First-principles data

At the AM05 level, WC-type ruthenium monoboride (-1.6% uniaxial deformation along [11-20]) shows a DOS within ~0.2 eV of E<sub>F</sub> of 0.273 states/eV per atom and a mean Fermi speed of 6.654 10⁵ m/s. According to PBEsol, TiNbMo<sub>5</sub> (Fmm2) (+0.5% uniaxial deformation along [010]) has a DOS within ~0.2 eV of E<sub>F</sub> of 0.815 states/eV per atom, an energy relative to the unstrained structure of 0.272 meV atom⁻¹ and a uniaxial stress (tension positive) of 1.233 GPa. At the LAK level, In<sub>3</sub>GaNAs<sub>3</sub> (R3m) shows a DOS within ~0.2 eV of E<sub>F</sub> of 0.106 states/eV per atom. At the PBEsol level, Pd<sub>8</sub>Al (C2/m) (constrained to the Au<sub>8</sub>Al lattice) (remark: doubtful) shows a DOS within ~0.2 eV of E<sub>F</sub> of 1.314 states/eV per atom. According to PBEsol, AlB2-type chromium diboride (+2% biaxial strain parallel to (0001)) has a DOS within ~0.2 eV of E<sub>F</sub> of 0.842 states/eV per atom, a mean Fermi speed of 2.805 10⁵ m/s, a spin polarisation in the vicinity of the Fermi level of 37.23 %, a largest local spin magnetic moment μ<sub>spin</sub> of 0.276 Bohr magnetons, an energy relative to the unstrained structure of 6.040 meV atom⁻¹ and a mean biaxial stress (tension positive) of 8.462 GPa. As measured, unstrained CrB2 (hexagonal C32 (AlB2-type), P6/mmm) has an ordered moment of 0.5 μB (single crystal, for Cr, neutron scattering). At the HSEsol level, SrIr<sub>2</sub>Si<sub>2</sub> (I4/mmm) (-1.5% uniaxial deformation along [100]) shows a DOS within ~0.2 eV of E<sub>F</sub> of 0.205 states/eV per atom. At the WC level, TaRu<sub>3</sub> (I4/mmm) shows a DOS within ~0.2 eV of E<sub>F</sub> of 1.044 states/eV per atom and a mean Fermi speed of 4.342 10⁵ m/s. According to r2SCAN+SOC, Cu<sub>2</sub>FeAl (Fm-3m) (remark: not the ground state) has a DOS within ~0.2 eV of E<sub>F</sub> of 0.680 states/eV per atom, a largest local spin magnetic moment μ<sub>spin</sub> of 2.958 Bohr magnetons and a maximum absolute local orbital moment of 0.060 Bohr magnetons. At the HSE06 level, PtCu<sub>5</sub>Al (R3m) shows a DOS within ~0.2 eV of E<sub>F</sub> of 0.279 states/eV per atom. According to HISS, RuVMo2N2 (Amm2) has a DOS within ~0.2 eV of E<sub>F</sub> of 0.426 states/eV per atom. According to LDA (VWN), RhAl<sub>2</sub>Cu<sub>2</sub> (P4/m) (-0.5% biaxial strain parallel to (001)) has a DOS within ~0.2 eV of E<sub>F</sub> of 0.409 states/eV per atom. According to PBEsol, ScVIr<sub>6</sub> (P4/mmm) (under +1.5% shear between [100] and [001]) has a DOS within ~0.2 eV of E<sub>F</sub> of 0.756 states/eV per atom, an energy relative to the unstrained structure of 2.414 meV atom⁻¹ and a tangential stress of 3.623 GPa.